Calculated properties

We ran HSE on ordered PbBe2S1.5Se1.5 [No. 156] and found that its lowest optical phonon at the zone centre (negative if imaginary) is -31.88 cm⁻¹. We ran MACE-MPA-0 (machine-learned potential) on CdSnGeO5 [No. 15] (remark: without LO-TO splitting) and found that its top optical phonon is 772 cm-1. When TeO2 [No. 5] (+3% biaxial strain in the (100) plane) is calculated with GGA-PBEsol (remark: doubtful: it relaxed to a cell whose proportions differ from the given one's by over 8%), the lowest optical phonon at the zone centre (negative if imaginary) is 89.94 cm⁻¹, the mean electronic relative permittivity is 5.251 and the long-wavelength refractive index (mean over directions) is 2.292. When unstrained TeO2 (P41212) is measured, the refractive index is 2.26 (at 633 nm). When unstrained TeO2 (alpha, tetragonal paratellurite, P41212) is measured, the electronic permittivity is 5.38 (single crystal, along c, 300 K, FT-IR reflectance). When CsRbAgCl7 [I-4m2] is calculated with GGA-PBEsol (remark: doubtful), the hole mass (harmonic mean over directions) is 0.750 m_e. We ran GFN1-xTB (tight binding) on Sn8PbSi [No. 82] and found that its elastic constant C44 is 24.42 GPa, its Poisson's ratio (Hill average) is 0.356, its longitudinal speed of sound in a polycrystal is 3.773 km/s, its transverse speed of sound in a polycrystal is 1.784 km/s and its elastic Debye temperature is 185.7 K. When LuSc2Ga2N5 [No. 166] is calculated with r²SCAN, the mean electron mass is 0.45 m_e. We ran HSE12s on ordered HgSe0.25S0.5Te0.25 [No. 6] and found that its volume is 29.0 Å³/atom. When CaV2O6 [No. 12] is calculated with RS-DDH, the computed band gap is 5.44 eV.